First-principles data

1. intermetallic LaAu2Li2 (space group No. 139): r2SCAN C33 71.50 GPa, C44 20.25 GPa, Hill-averaged Poisson ratio 0.333, longitudinal sound velocity v_l (polycrystalline) 3.019 km/s, transverse sound velocity v_t of the polycrystalline aggregate 1.511 km/s, θ_D from elastic constants 182.4 K
2. intermetallic TiRhCoGa (space group No. 216): HSE06 (remark: not the ground state) compression modulus 180 GPa
3. Mo2IrO6 (space group P-3m1): PBEsol+DMFT (remark: not the ground state) highest long-lived on-site d-electron moment in the paramagnetic (PM) phase 1.852 Bohr magnetons, maximum short-time (τ = 0) d-shell moment 2.183 Bohr magnetons
4. Pb3Cd2S4Se (space group R3m): PBEsol m_h* (harmonic average over directions) 0.297 m_e
5. intermetallic ErZrCo2 (space group No. 225): OFR2 total magnetic moment per atom 1.03 Bohr magnetons per atom
6. intermetallic Fe5GaAl4 (space group No. 123): LDA total magnetic moment per atom 0.32 Bohr magnetons per atom
7. δ-AuSn (space group P63/mmc): r2SCAN density of states within about 0.2 eV of the Fermi energy 0.311 states/eV per atom, average v_F 11.87 10⁵ m/s, Voigt–Reuss–Hill shear modulus 22.83 GPa, Young's modulus E in the Hill approximation 62.92 GPa, C11 108.3 GPa, C12 78.58 GPa; vs experiment: Young's modulus = 87 GPa (nanoindentation)
8. Hf2Y4As5P (space group No. 8), +1.2% uniaxial strain parallel to [010]: r2SCAN maximum distance from Y to its first-shell neighbors 2.894 Å, average transverse strain -0.300 %
9. CaLa2GeO6 (space group R-3): PBEsol C13 76.57 GPa, C33 227.9 GPa, C44 41.40 GPa, Hill-averaged Poisson ratio 0.329, longitudinal sound velocity v_l (polycrystalline) 5.690 km/s, transverse sound velocity v_t of the polycrystalline aggregate 2.871 km/s
10. ScAgO2 (scandium silver oxide) (space group No. 194): r2SCAN m_h* (harmonic average over directions) 1.606 m_e, Voigt–Reuss–Hill shear modulus 39.02 GPa, Young's modulus E in the Hill approximation 106.8 GPa, C11 215.3 GPa, C12 68.78 GPa
11. Fe2PdPtTe8 (iron palladium platinum telluride) (space group No. 12), biaxially strained by +2% in the (001) plane: r2SCAN (remark: doubtful: the cells may be in different spin or electronic states, so their differences needn't come from the stated change) total magnetic moment per atom 0.33 Bohr magnetons per atom
12. Co3Pd2Si5 (cobalt palladium silicide) (space group No. 12): r2SCAN ⟨d⟩ from the Pd site to its 12 NNs 2.742 Å
13. Ti3ZrS3Se5 (space group Cm), at 2 GPa: rev-vdW-DF2 (remark: doubtful: the average over energy may be far from the value at the Fermi level itself, and can even change the other way) density of states within about 0.4 eV of the Fermi energy 0.317 states/eV per atom
14. ZnSnO2 (zinc tin oxide) (space group No. 59): revTPSS (remark: doubtful) m_h* (harmonic average over directions) 0.698 m_e
15. lithium niobite (space group No. 194): rSCAN calculated band-gap energy 1.87 eV
16. USSe (space group No. 62), +1.5% [100] uniaxial strain, lateral dimensions fixed: HSE06 total magnetic moment per atom 0.67 Bohr magnetons per atom; vs experiment: unstrained USSe (PbCl2 type, Pnma): saturation moment per atom = 0.333 μB
17. intermetallic NbIr2Co (space group No. 38): HSE06 density of states within about 0.2 eV of the Fermi energy 0.289 states/eV per atom
18. intermetallic HfWAg (space group No. 129): PET-OMAD-S (machine-learned potential) lowest ω_opt(Γ) (< 0 if imaginary) 79.02 1/cm
19. Bi2CuNaO2S2 (space group No. 115): r²SCAN+D3(BJ) volume 16.8 Å³ per atom
20. LuHBrI (space group No. 164), P-3m1 ordering, 15% unlike pairs: HSE06+D3 ΔE relative to the P-3m1 ordered structure (10% unlike pairs) 0.544 meV per atom
21. intermetallic FeIr3 (space group No. 221), -1.6% uniaxial strain parallel to [001]: LDA density of states within about 0.4 eV of the Fermi energy 1.114 states/eV per atom, largest single-site spin moment (m_max) 2.111 Bohr magnetons
22. Ag7Al (space group I4/mmm): PBEsol E_form -0.05 eV per atom
23. Al2TaC2 (aluminum tantalum carbide) (space group No. 15): PET-OMAD-S (machine-learned potential) E_form 0.04 eV per atom
24. Al4N3P (space group No. 8): vdW-DF2 calculated band-gap energy 0.83 eV